First-principles data

r²SCAN+D3(BJ) predicts that ordered W0.25Mo0.75Se2 in Pm, #6 has a calculated band gap of 0.0 eV.
LDA gives Hf2Zr2C3N in R3m, #160 a volume of 12 Å3/atom.
PBEsol gives Au5Ag6Al3 in P3m1 (on the lattice of Au5Ag6In3) an average DOS within approximately ±0.4 eV of the Fermi level of 0.277 states/eV per atom.
AM05 gives IrCoAl4 in Cmmm (-1.5% uniaxial strain along [100]) an average DOS within approximately ±0.2 eV of the Fermi level of 0.434 states/eV per atom.
SevenNet-l3i5+D3(BJ) (machine-learned potential) predicts that LaYAl2O6 in R32, #155 (-0.5% [0001] uniaxial strain) has a volume of 11 Å3/atom.
r2SCAN gives Hg6S5Se in P3m1, #156 (remark: doubtful: it includes the strain energy of another functional's geometry) a formation energy per atom of -0.3 eV/atom.
PBE predicts that Pd2NiCd in Pmm2, #25 (AFM, alternating (010) planes) has a magnetic moment per atom of 0.0 μB per atom.
PBE+D3(BJ) gives TaBiI in P3m1, #156 an average DOS within approximately ±0.2 eV of the Fermi level of 0.729 states/eV per atom and a Fermi-surface average of vF of 3.961 10⁵ m/s.
MACE-MPA-0 (machine-learned potential) gives SnHfO4 in P21/c, #14 a formation energy per atom of -2.7 eV/atom.
PBEsol predicts that CsCrP2Se7 in C2, #5 (uniaxial [100] strain of +1%, laterally clamped) has a magnetic moment per atom of 0.3 μB per atom.
PET-OMat-S (machine-learned potential) gives Zr4NbN5 in Immm, #71 (remark: without LO-TO splitting) an ω_max(Γ) of 505 cm^-1.
vdW-DF-C09 predicts that Pd3Co2NiSi3 in Pm, #6 (at the lattice parameters of Pd3Pt2NiSi3) has an average DOS within approximately ±0.2 eV of the Fermi level of 0.709 states/eV per atom, a spin polarization around the Fermi energy of -38.15 % and a maximum local spin moment of 0.871 μ_B.
PET-OMAD-S (machine-learned potential) gives PbCd2ZnSe4 in P3m1, #156 (external pressure of 3 GPa) a volume of 27 Å3/atom.
r2SCAN predicts that ZnAl2 in P-3m1, #164 ((0001) plane strained biaxially by -1%) has an average DOS within approximately ±0.2 eV of the Fermi level of 0.329 states/eV per atom, a Fermi-surface average of vF of 13.20 10⁵ m/s, a ΔE vs. the undeformed cell of 2.146 meV/atom and a half-trace of the in-plane stress tensor (compression negative) of -2.408 GPa.
PBEsol gives ZrMoTi2O8 in C222, #21 a magnetic moment per atom of 0.2 μB per atom.
optB88-vdW predicts that ordered Hf0.5Ti0.5S2 in P-3m1, #164 has a Voigt–Reuss–Hill shear modulus of 28.36 GPa, an E_VRH of 69.54 GPa, an elastic stiffness coefficient c11 of 147.2 GPa, an elastic stiffness coefficient c12 of 29.75 GPa and an elastic stiffness coefficient c13 of 11.56 GPa.
WC predicts that Sc2BC2 in I4/mmm, #139 has a formation energy per atom of -0.6 eV/atom.
PBEsol gives an isolated sheet of WTe2 (-0.8% in-plane uniaxial strain perpendicular to the shortest lattice vector) (remark: without LO-TO splitting) an ω_max(Γ) of 249 cm^-1.
PBE predicts that Mn2FeZnC in P4/mmm, #123 (-0.8% [001] uniaxial strain) has an average lateral strain of 0.249 %.
HSE06 predicts that CuCrS2 in R3m, #160 ((0001) plane strained biaxially by +3%) has a magnetic moment per atom of 0.8 μB per atom.
SevenNet-l3i5 (machine-learned potential) gives TiNbVN3 in Imm2, #44 (+3% [100] uniaxial strain) a ΔE vs. the undeformed cell of 7.106 meV/atom and a uniaxial stress (tension positive) of 7.728 GPa.
PET-OMAD-S (machine-learned potential) gives Ta2WN3 in P-62m, #189 a formation energy per atom of -1.1 eV/atom.
revPBE gives ordered PtIn1.5Ga0.5 in P-4m2, #115 (external pressure of 3 GPa) a volume of 22 Å3/atom.
MACE-MPA-0 (machine-learned potential) predicts that hexagonal La2O3 in P-3m1, #164 (-0.75% [1-100] uniaxial strain) (remark: without LO-TO splitting) has an ω_max(Γ) of 408 cm^-1. Experiment gives unstrained La2O3 (P-3m1) a highest zone-centre phonon of 408 cm⁻¹ (single crystal, Raman spectroscopy).